Within r²SCAN+rVV10 with independent particles and r²SCAN+rVV10's gap, where absorption reaches 1 per μm, Na₂Li₂CaP₂ in R-3m (remark: by direct transitions alone, 0.52 eV above the indirect gap) is found to have a photon energy at which the absorption coefficient reaches 1 μm⁻¹ of 2.13 eV. Within Boltzmann transport with scattering in proportion to the density of states (r²SCAN's bands fitted to HSE06's, with spin-orbit coupling), double perovskite BYNO (temperature: 600, bands: hse06, doping: 21) is found to have a Seebeck coefficient at 600 K and an electron concentration of 10²¹ cm⁻³ with a scattering rate proportional to the density of states of -130 uV/K and a p-type Seebeck coefficient S (p = 10²¹ cm⁻³, T = 600 K, τ⁻¹ ∝ DOS) of 203 uV/K. Within PET-OMAD, harmonic (on a structure that the potential relaxed and DFT didn't), CsCu2SCl in R-3m (element: Cu) is found to have a frequency of the softest zone-centre optic mode with a machine-learning interatomic potential (negative when imaginary) of 32 cm⁻¹, a ML-potential frequency of the top Gamma-point phonon excluding the LO shift of 430 cm⁻¹, a MLIP-predicted frequency of the softest cell-doubling mode (negative for an unstable mode) of 6 cm⁻¹, a frequency of the most unstable phonon mode with a machine-learned interatomic potential (negative, or 0 if all modes are stable) of 0 cm⁻¹, a highest phonon wavenumber calculated with a machine-learning force field of 430 cm⁻¹ and a ⟨ωph⟩ (ML potential) of 145 cm⁻¹. LiZnSb (lithium zinc antimonide) in F-43m was studied in HSE06, on the structure from r²SCAN, of the electrons alone, at long wavelengths, where its HSE06 refractive index equals 3.716 and its birefringence Δn calculated with HSE06 equals 0.000. Cs₂RbNa₂H₅ in I4/mmm was studied in HSE, where its calculated direct band gap equals 3.96 eV. Within G₀W₀@r²SCAN (with r²SCAN's spin-orbit coupling added), CsIrPbH₆ in R3m is found to have a calculated direct bandgap Eg,dir (G0W0 with SOC) of 3.42 eV and a calculated energy difference between the lowest direct and fundamental quasiparticle gaps (G₀W₀ including spin–orbit coupling) of 0.11 eV. CdAlSbS in R3m was studied in r²SCAN+rVV10 with independent particles and HSE06's gap, where absorption reaches 1 per μm (remark: 1.01 eV above the gap), where its photon energy at which the absorption coefficient reaches 1 μm⁻¹ equals 2.06 eV. TaIrGe in F-43m was studied in r²SCAN+D4, where its density ρ equals 13.90 g/cm^3 and its energy above the convex hull of competing phases equals -177 meV per atom. Within r²SCAN, CsTi4Cu2Bi2 in P4/mmm is found to have a formation energy per atom of -0.17 eV atom⁻¹. Within r²SCAN, Si2ON2 in Pbcn is found to have a formation energy per atom of -1.83 eV atom⁻¹. Experiment gives Si2ON2 (Cmc21) a formation enthalpy of -888 kJ/mol (powder, 298.15 K, Knudsen-cell mass spectrometry). Within r²SCAN, CaSn2N2 in P-3m1 is found to have a calculated direct band gap of 1.75 eV. RaAgTeF in P4/nmm was studied in DD-r²SCANH with spin-orbit coupling, where its calculated bandgap equals 2.52 eV. Within linear response in PBEsol, LiMoSiAs in P4/nmm is found to have an electron-phonon coupling constant of 0.26. BaMo₂N₄ in I422 was studied in r²SCAN, where its net magnetic moment μ equals 0.00 μB/atom. Within HSE, CsIrF₆ in R-3 is found to have a calculated direct band gap of 2.02 eV and a calculated band gap with SOC of 1.94 eV. Na₂PtH₆ in Fm-3m was studied in HSE, where its calculated bandgap equals 4.61 eV. Within HSE, PbI₂ (lead iodide) in Pnma is found to have a calculated bandgap of 3.12 eV. Measurements on PbI2 (P-3m1) find a band gap of 2.3 eV. Within r²SCAN+rVV10, MgBeGeSe₄ in I-4 is found to have a V/N of 23.5 Å³/atom. BaZnSbP in P4/nmm was studied in r²SCAN+rVV10, where its hyperbolic bandwidth equals 1.02 eV, its chroma equals 13, its CIELAB L* equals 60, its a* equals 12, its colour coordinate b* equals -5 and its minimum principal-axis plasma energy ħω_p,min equals 1.21 eV. Li₂WO₄·H₂O in P1 was studied in GGA-PBEsol, where its formation energy per atom equals -1.91 eV atom⁻¹. HCl in Cmc21 was studied in r²SCAN+rVV10, where its net magnetic moment μ equals 0.00 μB/atom. CaPtP in I4₁md was studied in GGA-PBEsol, where its calculated bandgap equals 0.00 eV. Within DFT-LDA, NaZrTcH6 in F-43m is found to have a calculated direct band gap of 2.31 eV. Within HSE, RaAsS₃ in C2/m is found to have a calculated direct band gap of 2.63 eV and a calculated band gap with SOC of 2.62 eV.